| formula | space group | case | measured | theory | remark | volume [Å³/atom] |
|---|---|---|---|---|---|---|
| cubic perovskite SrTiO3 | - | - | volume 11.91 Å³/atom (diffraction) | SevenNet-l3i5+D3(BJ) (machine-learned potential) | - | 12.0 |
| trigonal Pb8C7Ge | #156 | at 4 GPa | - | rev-vdW-DF2 | - | 19.3 |
| monoclinic Ga5AlP6 | #8 | - | - | DFT (PBE) | - | 20.9 |
| orthorhombic W2Mo3 | #69 | - | - | DFT (PBE) | - | 16.0 |
| monoclinic Ni3Al4 | #12 | +0.5% uniaxial strain along [010] | - | MEAM (force field) | doubtful: it relaxed to a cell whose proportions differ from the given one's by over 8% | 14.0 |
| orthorhombic BaSnO3 | #74 | - | BaSnO3 (Pm-3m): volume 13.87 Å³/atom (diffraction) | DFT (PBEsol) | - | 14.1 |
| tetragonal Ho7Ni4In13 | #83 | - | - | DFT (PBE) | - | 23.2 |
| soda niter (NaNO3) | - | - | volume 12.48 Å³/atom (293 K, diffraction) | DFT (PBEsol) | - | 12.4 |